Calculated properties

Crystal, Space group, System, Method, Remark, Theoretical energy gap [eV], measured
Ga2Al2PSb3, "P3m1, No. 156", -, HSE06 hybrid DFT, -, 0.51, -
SrN6, "Fddd, No. 70", pressurized to 7.5 GPa, TASK, -, 4.98, -
La3Au3Bi2SbH3, "R3, No. 146", -, r2SCAN meta-GGA, -, 0.47, -
Al2CO, R-3m, -, r2SCAN meta-GGA, -, 1.22, -
hexagonal zinc sulfide, -, -, MS-PBEl, -, 2.60, "band gap = 3.91 eV (2H, 2 K, gap at Gamma)"
BaSrCaAs2, Cmc21, -, DD-PBE0, -, 1.79, -
CdPb2S3, "Immm, No. 71", in the MgPb2S3 lattice, DFT (PBEsol), -, 0.28, -
2H-niobium disulfide, "P63/mmc, No. 194", under biaxial strain of -1.2% in the (0001) plane, rVV10, -, 0.00, "unstrained NbS2 (P63/mmc): band gap = 0 eV (a metal, no gap)"
Pb7CdTe8, "Pmmm, No. 47", -, TASK, -, 1.07, -
KAgC2, P4/mmm, -, TPSS, -, 2.65, -
CsGaTe2, "C2/c, No. 15", -, HSE06 hybrid DFT, -, 2.11, -
ordered Si0.125Ge0.875, "R3, No. 146", -, GFN1-xTB (tight binding), -, 0.00, -
ordered InP0.75Sb0.25, "Amm2, No. 38", -, LC-ωPBE, -, 4.94, -
InGaAl2Sb2As2, "Cm, No. 8", "ε = +3.6% along [010], all other strain components zero", M06-2X, -, 3.19, -
AgCu2Ga, "P-6m2, No. 187", -, LDA (VWN), -, 0.00, -
gallium(II) sulfide (GaS), "Pnnm, No. 58", -1% uniaxial deformation along [100], r2SCAN meta-GGA, -, 2.16, unstrained GaS (β): band gap = 2.5 eV (indirect)
Ba2IrH5, "I4mm, No. 107", -, SCAN, -, 0.44, -
V2TiSiC4, "P3m1, No. 156", "ε = +2.25% along [0001], all other strain components zero", MS-PBEl, -, 0.00, -
Hf4InGa, C2/m, -, DFT (PBEsol), -, 0.00, -
Sn3Ge3Se2Te4, "Cm, No. 8", -, DFT-LDA, doubtful: the cell's symmetry or starting geometry may have kept it from a lower structure, 0.31, -
Y4AsBiSb2, Cmmm, -3.6% biaxial strain in the (001) plane, WC, -, 0.00, -
Lu3As2S, "P-3m1, No. 164", -, HSE06 hybrid DFT, -, 0.00, -
CuAlSnSe4, "I-4, No. 82", -, HSE06 hybrid DFT, -, 1.78, CuAlSnSe4 (tetragonal): band gap = 1.9 eV
ordered Si0.5Sn0.5, "P-6m2, No. 187", pressurized to 2 GPa, r2SCAN meta-GGA, -, 0.42, -
Ti5NbAl2C4, "P3m1, No. 156", -, HSE12s, -, 0.00, -
SrCd2SnSi, "I4mm, No. 107", -, r2SCAN meta-GGA, -, 0.00, -
Ca4Cd, P-1, -, optB88-vdW, -, 0.00, -
NaLi2P, "R3m, No. 160", -, DFT-LDA, -, 0.49, -
Rb2TiBr4I2, "C2/m, No. 12", -, CAM-B3LYP, -, 5.21, -
cadmium germanium phosphide (CdGeP2), "I-42d, No. 122", in the CdGeAs2 lattice, HISS+SOC, -, 1.22, "CdGeP2 (chalcopyrite, I-42d): band gap = 1.72 eV (300 K, direct, undoped)"
Sc5C3N, "P63mc, No. 186", -, HSEsol, -, 0.58, -
Ba2RhTaO6, Fm-3m, -, HSE06 hybrid DFT, -, 2.77, -